Computed values

1. Nb2O5(100) (C2/c)/IrF3(01-12) (R-3c) interface: r²SCAN+rVV10 work of separation 1.54 J m⁻², shortest film–substrate distance 1.98 angstrom, interface dipole -1.65 eV
2. AlInN2(110) (Pmc2_1) [wurtzite (10-10)] covered by PtSi(011) (Pnma): r²SCAN+rVV10 with HSE06 band edges (remark: this method failed a lab check: a barrier's change between two metals on one substrate) electron injection barrier 0.170 eV, hole injection barrier 2.34 eV
3. SrPd2(100) (Fd-3m)/Cu(100) (Fm-3m) interface, coincidence cell 3: r²SCAN+rVV10 work of separation 2.46 J m⁻², shortest film–substrate distance 2.46 angstrom, contact potential difference Φ(SrPd2) − Φ(Cu) -0.678 eV
4. BL SnBi2Se4: r²SCAN+rVV10 normal stiffness 35.6 GPa/nm, in-plane interlayer spring constant per unit area (k_∥) 17.4 GPa/nm, z_min(upper-layer nuclei) − z_max(lower-layer nuclei) 2.78 angstrom
5. Pt(110) (Fm-3m)/Ca3VN3(001) (Cmcm) interface, coincidence cell 3: r²SCAN+rVV10 shortest film–substrate distance 2.10 angstrom, interface dipole 1.98 eV
6. MgS(100) (Fm-3m)/Y2MoO6(010) (C2/c) interface: r²SCAN+rVV10 work of separation 1.39 J m⁻², shortest film–substrate distance 1.93 angstrom, interface dipole -0.119 eV
7. Fddd Sc2Te3(001) on F-43m BeSe(110): r²SCAN+rVV10 work of separation 0.186 J m⁻², shortest film–substrate distance 2.59 angstrom, interface dipole 0.0996 eV
8. HfZrO4(001) (P-1) [baddeleyite (001)] with a MgS(100) (Fm-3m) overlayer: r²SCAN+rVV10 with HSE06 band edges barrier height for holes going from MgS to HfZrO4 1.74 eV, barrier height for electrons going from HfZrO4 to MgS 0.207 eV
9. monolayer WSSe (S side down) on TiTe2: r²SCAN+rVV10 work of adhesion W_adh for rigid separation 0.273 J m⁻², equilibrium interlayer distance d_eq 3.54 angstrom, work function Φ of the contact 5.03 eV, vacuum level shift on adding the 2D layer -0.739 eV
10. orthorhombic LaScO3 in Pnma: DD-RSH-CAM with spin-orbit coupling theoretical bandgap energy 7.19 eV [observed: band gap = 6.0 eV (onset of optical conductivity)]
11. Nb4O5(100) (P4_2/nmc)/BeTe(110) (F-43m) interface: r²SCAN+rVV10 (remark: this method failed a lab check: work of separation) work of separation 1.79 J m⁻²
12. Fe-Co-Ni compound FeCo4Ni7 in P-1: DFT (r2SCAN) shear modulus of elasticity 104 GPa, E-modulus 268 GPa
13. CuSe2(010) (Pnnm)/MoS2(0001) (P6_3/mmc) interface: r²SCAN+rVV10 shortest film–substrate distance 3.22 angstrom, interface dipole -0.153 eV
14. ThCl4(101) (I4_1/amd) with an AlTaO4(001) (Pbcn) overlayer: r²SCAN+rVV10 with HSE06 band edges barrier height for holes going from AlTaO4 to ThCl4 -1.01 eV, barrier height for electrons going from ThCl4 to AlTaO4 -1.10 eV
15. Ga0.1875Al0.8125N/Ga0.5Al0.5N, coherently strained to (10−10)-oriented AlN: HSE06+SOC (remark: this method failed a lab check: barrier for holes) barrier height for holes going from Ga0.1875Al0.8125N to Ga0.5Al0.5N -0.280 eV
16. GaP(100) (F-43m)/Cu2ZnGeS4(001) (I-42m) interface: r²SCAN+rVV10 work of separation 1.70 J m⁻², shortest film–substrate distance 2.21 angstrom, interface dipole 0.822 eV
17. P4/mbm YB4(001) on Fm-3m TaN(100): r²SCAN+rVV10 work of separation 2.78 J m⁻², shortest film–substrate distance 1.48 angstrom, contact potential difference Φ(YB4) − Φ(TaN) 1.35 eV
18. Pd(111) (Fm-3m)/Na3P(10-10) (P6_3/mmc) interface, coincidence cell 3: r²SCAN+rVV10 shortest film–substrate distance 2.24 angstrom, interface dipole 3.46 eV
19. BaTiO3(110) (P4mm) with a HfO2(110) (Pca2_1) overlayer: r²SCAN+rVV10 with HSE06 band edges barrier height for holes going from HfO2 to BaTiO3 -0.0278 eV, barrier height for electrons going from BaTiO3 to HfO2 2.73 eV
20. Ag(100) (Fm-3m)/Ba2NF(10-14) (R-3m) interface: r²SCAN+rVV10 shortest film–substrate distance 2.31 angstrom, interface dipole 2.47 eV
21. amorphous SiO2/HfO2 with an oxide layer of 75% Ac and 25% Be: DFT (r2SCAN) (remark: a learned potential made the glass) threshold voltage shift -0.447 V, thickness increment Δt 2.73 angstrom, energy per cation relative to the crystalline oxide -0.512 eV
22. Fm-3m Ir(110) on R-3m CuAlO2(01-12): r²SCAN+rVV10 shortest film–substrate distance 2.13 angstrom, interface dipole 0.873 eV
23. Tb(0001) (P6_3/mmc)/Mo2N(001) (I4_1/amd) interface: r²SCAN+rVV10 work of separation 3.44 J m⁻², shortest film–substrate distance 2.34 angstrom, contact potential difference Φ(Tb) − Φ(Mo2N) -0.361 eV
24. Zr-Zn-Al compound Zr2Zn2Al in Cmmm: DFT (r2SCAN) formation enthalpy -0.43 eV/atom
25. InGaN2(100) (Pmc2_1) [wurtzite (11-20)]/Cu2O(111) (Pn-3m) interface: r²SCAN+rVV10 work of separation 1.81 J m⁻², shortest film–substrate distance 1.84 angstrom, interface dipole -0.760 eV
26. CdS0.0625Se0.3125Te0.625/Mg0.75Cd0.25Te, coherently strained to (001)-oriented MgTe: HSE06+SOC barrier height for electrons going from CdS0.0625Se0.3125Te0.625 to Mg0.75Cd0.25Te 1.03 eV, barrier height for holes going from CdS0.0625Se0.3125Te0.625 to Mg0.75Cd0.25Te 0.345 eV, theoretical bandgap of CdS0.0625Se0.3125Te0.625 1.11 eV, theoretical bandgap of Mg0.75Cd0.25Te 2.48 eV
27. 1L WSi2N4/Pd(110) interface: r²SCAN+rVV10 work of adhesion W_adh for rigid separation 0.749 J m⁻², equilibrium interlayer distance d_eq 2.35 angstrom, work function Φ of the contact 4.91 eV, vacuum level shift on adding the 2D layer -1.01 eV
28. BN(0001) (P6_3/mmc) covered by NbRh3(110) (Pm-3m): r²SCAN+rVV10 with HSE06 band edges (remark: this method failed a lab check: a barrier's change between two metals on one substrate) electron injection barrier 2.22 eV, hole injection barrier 3.29 eV
29. Cd0.875Zn0.125Te/Mg0.875Cd0.125Te, coherently strained to (001)-oriented Zn0.25Cd0.75Te: HSE06+SOC barrier height for electrons going from Cd0.875Zn0.125Te to Mg0.875Cd0.125Te 0.773 eV, barrier height for holes going from Cd0.875Zn0.125Te to Mg0.875Cd0.125Te 0.635 eV, theoretical bandgap of Cd0.875Zn0.125Te 1.30 eV, theoretical bandgap of Mg0.875Cd0.125Te 2.71 eV
30. ordered ZnSe0.25S0.75 in R3m: HSE06 with spin-orbit coupling where it matters, at 300 K density of states effective mass for electrons m_de with the HSE06 hybrid functional 0.19 m0
31. P6422 TaSi2(10-10) on Pnma Ca3SiO(001): r²SCAN+rVV10 (remark: this method failed a lab check: work of separation) work of separation 2.24 J m⁻²
32. Ge/AlSb0.25P0.75, coherently strained to (110)-oriented GaAs: HSE06+SOC (remark: this method failed a lab check: barrier for electrons) barrier height for electrons going from Ge to AlSb0.25P0.75 -0.216 eV